Simulation summary

wurtzite GaP [P63mc, hexagonal] | r2SCAN | calculated lowest direct band-gap energy E_dir 1.733 eV [measured: GaP (P63mc): band gap 2.19 eV (nanostructure, film, 10 K, photoluminescence excitation)]
Co-Ni-Al compound CoNiAl2 [Cmmm, orthorhombic], biaxially strained by -0.5% in the (001) plane | PW91 | electronic DOS in a window of about ±0.2 eV centered on the Fermi energy 0.648 states/eV per atom
MnO2S2V [Pm, monoclinic], 12 GPa | PBEsol | longest O bond length in the first coordination shell 1.906 Å | relative change in volume ΔV/V0 -9.529 %
ordered Sr0.5Ca0.5SnO3 [Fm-3m, cubic] | PBE | calculated lowest direct band-gap energy E_dir 1.399 eV
Fe4STe3 [I4mm], at 6 GPa | PBE+D3(BJ) | lattice parameter along the a axis 4.943 Å | cell parameter along the c axis 11.57 Å | calculated density 7.496 g/cm3 | average nearest-neighbour interatomic distance 2.348 Å | shortest Te–neighbor distance in the first coordination shell 2.522 Å | longest Te bond length in the first coordination shell 2.535 Å
SnSiO4 [Cmmm], -1% biaxial strain in the (001) plane | HSE06 | calculated band-gap energy 4.20 eV
rock-salt NTi | PBE | electronic DOS in a window of about ±0.2 eV centered on the Fermi energy 0.425 states/eV per atom | average band velocity magnitude at EF 7.023 10⁵ m/s | arithmetic mean of the Voigt and Reuss shear moduli 185.1 GPa | E_Hill 455.2 GPa | elastic constant C11 582.1 GPa | elastic constant C12 129.4 GPa [measured: shear modulus 192 GPa (cubic), Young's modulus 440 GPa, C11 625 GPa (cubic), C12 165 GPa (cubic)]
Pb [Im-3m, cubic] | PET-OMat-S (machine-learned potential) (remark: doubtful: the cell is unstable against strain in DFT) | elastic constant C11 35.25 GPa | elastic constant C12 44.58 GPa | elastic constant C44 17.33 GPa